With r2SCAN+rVV10, we obtain for Zr₂CuSi₄(131) surface (Cmcm, orthorhombic) a surface energy γ of 2.01 J/m².
Calculations on NiSbO4 (Cmmm) with r²SCAN yield a shear modulus μ of 63 GPa and an E of 172 GPa.
With r²SCAN, we obtain for the (11-2) surface of Ba3Pt2Zn2As4 (C2/m) a surface energy γ of 0.50 J/m².
Calculations on LaMgGa (P6̄2m, hexagonal) with r2SCAN+rVV10 yield a theoretical density of 5.09 g/cm3, an energy above the convex hull of competing phases of -44 meV/atom, a cohesive energy Ec of 3.57 eV atom⁻¹ and a N(EF) of 0.16 per eV per atom.
Calculations on Heusler Fe₂VAl (temperature: 300) with Boltzmann equation in PBEsol yield a mean frequency-normalised phonon broadening at 300 K from Boltzmann transport with the PBEsol functional of 0.23 % and a relative contribution of phonon coherences to the lattice thermal conductivity at 300 K (BTE, PBEsol) of 0.25 %.
Calculations on NiRuSe₄ (P2₁/c, monoclinic) with r²SCAN yield a highest magnetic moment on any atom of 1.19 Bohr magnetons, a μ_0M_s of 0.00 T and an E(lowest non-FM order) − E(FM) of -78 meV per magnetic atom.
Calculations on Zn₄Sn₂O₇(O₃) (Imm2, orthorhombic) with Boltzmann equation in r2SCAN yield a proportion of κL due to wave-like phonon tunnelling at 300 K (Boltzmann equation, r2SCAN) of 13.86 %, a lattice thermal conductivity anisotropy κ_max/κ_min at 300 K (r2SCAN) of 1.35, a lowest directional κL at 300 K (r2SCAN) of 1.99 W/m·K, a mean relative phonon linewidth at 300 K (r2SCAN) of 3.4 % and an isotropic average of the lattice thermal conductivity tensor at 300 K (Boltzmann transport, r2SCAN meta-GGA) of 2.32 W/m·K.
Calculations on MgHgSn₂P₄ (I4̄, tetragonal) with an optimally tuned hybrid with spin-orbit coupling yield a calculated band-gap energy of 1.30 eV.
Calculations on CuGeAsS (Pca21) with r²SCAN yield a theoretical density of 5.03 g/cm3, an energy above the convex hull of competing phases of 21 meV/atom and a cohesive energy Ec of 3.64 eV atom⁻¹.
With r²SCAN, we obtain for TaMo₃(112) surface (Immm, orthorhombic) a surface energy γ of 3.04 J/m².
Calculations on CuZn₇ (Fm3̄m, cubic) with r²SCAN yield a volume of 13.7 Å3/atom.
Calculations on Zr₄Zn₂N (Fd3̄m, cubic) with r²SCAN yield an intermediate principal plasma energy normalized to the largest of 1, a solar-weighted absorptance of a planar surface of 45 %, a daylight transmittance at a film thickness of 200 nm of 0.00 %, a plasmonic FOM (−Re ε/Im ε) at 555 nm of 0.00, a reflectance at 555 nm of 52 % and a reflectance contrast between polarisations at 555 nm of 0 points.
With r2SCANh, we obtain for Na₂Zn₂Si₂O₇ (Ama2, orthorhombic) a calculated smallest direct gap of 5.33 eV, a theoretical density of 3.60 g/cm3 and an energy above the convex hull of competing phases of -4 meV/atom.
With r²SCAN, we obtain for Nb₇Mo₂(211) surface (Immm, orthorhombic) a surface energy γ of 2.62 J/m².
With Boltzmann equation in r2SCAN, we obtain for Ag₂BeSnSe₄ (I4̄2m, tetragonal) a proportion of κL due to wave-like phonon tunnelling at 300 K (Boltzmann equation, r2SCAN) of 12.75 %, a r2SCAN Boltzmann-transport lattice thermal conductivity anisotropy (highest/lowest direction) at 300 K of 1.42, a κ_lat along the lowest-conductivity axis (T = 300 K, BTE, r²SCAN) of 0.83 W/m·K, a mean ratio of phonon line width to phonon frequency at 300 K (DFT-BTE, r2SCAN) of 5.37 % and an average lattice thermal conductivity at 300 K (r2SCAN) of 1.07 W/m·K.
Calculations on δ-TaN with G0W0 from r2SCAN yield a G0W0 electron lifetime at 2 eV of 5.7 fs, a λ_IMFP of electrons at an energy of 2 eV (G0W0) of 3.9 nm, a λ_IMFP of electrons at an energy of 5 eV (G0W0) of 1.4 nm, a hot-hole lifetime at 2 eV (G0W0) of 7.5 fs and a G0W0 hole inelastic mean free path at 2 eV of 8.5 nm.
Calculations on AuZnGa (F4̄3m, cubic) with r²SCAN yield a volume of 18.4 Å3/atom.
With HSE06, we obtain for ordered Y₂Se₀.₅S₂.₅ (C2/m, monoclinic) a calculated band-gap energy of 1.37 eV.
With r2SCAN+U, we obtain for YAlO3 (Pnma) a volume of 10.2 Å3/atom. Experimentally, YAlO3 (P63/mmc) has a volume of 12.34 Å³/atom (diffraction).
Calculations on MnIrO₄ (Cmmm, orthorhombic) with r²SCAN yield a compression modulus of 224 GPa.
With r²SCAN, we obtain for Sr4RuPd (C2/c) a formation enthalpy of -0.04 eV atom⁻¹.
Calculations on Rh₈Zn₅B₄(150) surface (Cmmm, orthorhombic) with r²SCAN yield a surface energy γ of 1.83 J/m².
With r2SCAN+rVV10, we obtain for RbAuTe2 (P4/mbm) a formation enthalpy of -0.60 eV atom⁻¹.
With r2SCAN+rVV10, we obtain for In₅PbSb₃Te(203) surface (P1, triclinic) a surface energy γ of 0.48 J/m².